{"compound": "Ag2TiTeO6", "space_group": "R3", "method": "DFT-r2SCAN", "V/N [Å^3/atom]": 13.2}
{"compound": "Ir16Si15P", "space_group": "Cm", "method": "DFT-r2SCAN", "V/N [Å^3/atom]": 14.2}
{"compound": "Mg2Ag5Al", "space_group": "P4/mmm", "method": "DFT-r2SCAN", "V/N [Å^3/atom]": 17.2}
{"compound": "SrPdIn", "space_group": "Pnma", "method": "r2SCAN+rVV10", "V/N [Å^3/atom]": 24.4}
{"compound": "Fe(CH6N4S)2(SCN)2", "space_group": "P-1", "method": "r2SCAN+rVV10", "V/N [Å^3/atom]": 10.6, "lab value": "volume = 11.52 Å³/atom (273 K, diffraction)"}
{"compound": "MgCd4O5", "space_group": "P3m1", "method": "DFT-r2SCAN", "V/N [Å^3/atom]": 15.4}
{"compound": "BiSbTe3", "space_group": "R3m", "method": "r2SCAN+rVV10", "V/N [Å^3/atom]": 34.5}
{"compound": "Dy3Mn2Co7", "space_group": "R-3m", "method": "DFT-r2SCAN", "V/N [Å^3/atom]": 15.0}
{"compound": "AgCuHgSiSe4", "space_group": "I-4", "method": "DFT-r2SCAN", "V/N [Å^3/atom]": 24.1}
{"compound": "CuSn2Sb3", "space_group": "Cc", "method": "r2SCAN+rVV10", "V/N [Å^3/atom]": 31.2}
{"compound": "DyNi4In6", "space_group": "I-42m", "method": "DFT-r2SCAN", "V/N [Å^3/atom]": 19.0}
{"compound": "Ho2In", "space_group": "P63/mmc", "method": "DFT-r2SCAN", "V/N [Å^3/atom]": 27.4, "lab value": "volume = 27.20 Å³/atom (diffraction)"}
{"compound": "pyrite-type CdS2", "method": "DFT-r2SCAN", "V/N [Å^3/atom]": 21.3}
{"compound": "AgIn2AsSe2", "space_group": "I-4m2", "method": "DFT-r2SCAN", "V/N [Å^3/atom]": 28.2}
{"compound": "Hf2Zr3Ti", "space_group": "P-6m2", "method": "DFT-r2SCAN", "V/N [Å^3/atom]": 22.1}
{"compound": "Bi7Cd16ScSb8O48", "space_group": "R3", "method": "r2SCANh", "V/N [Å^3/atom]": 13.5}
{"compound": "LaRh3Pb2", "space_group": "P6/mmm", "method": "DFT-r2SCAN", "V/N [Å^3/atom]": 21.2}
{"compound": "HfNb3C4", "space_group": "C2/m", "method": "DFT-r2SCAN", "V/N [Å^3/atom]": 11.5}
{"compound": "Zr5GeSb3", "space_group": "P63/mcm", "method": "DFT-r2SCAN", "V/N [Å^3/atom]": 21.2}
{"compound": "SiPN3", "space_group": "Cc", "method": "r2SCAN+rVV10", "V/N [Å^3/atom]": 11.1}
{"compound": "ScMg2Pt", "space_group": "Cmcm", "method": "DFT-r2SCAN", "V/N [Å^3/atom]": 19.9}
{"compound": "RbScS2", "space_group": "P63/mmc", "method": "DFT-r2SCAN", "V/N [Å^3/atom]": 24.3, "lab value": "RbScS2 (R-3m): volume = 23.98 Å³/atom (293 K, diffraction)"}
{"compound": "ZrAuAl", "space_group": "P63mc", "method": "DFT-r2SCAN", "V/N [Å^3/atom]": 18.8}
{"compound": "AgAuS2", "space_group": "C2/m", "method": "DFT-r2SCAN", "V/N [Å^3/atom]": 21.1}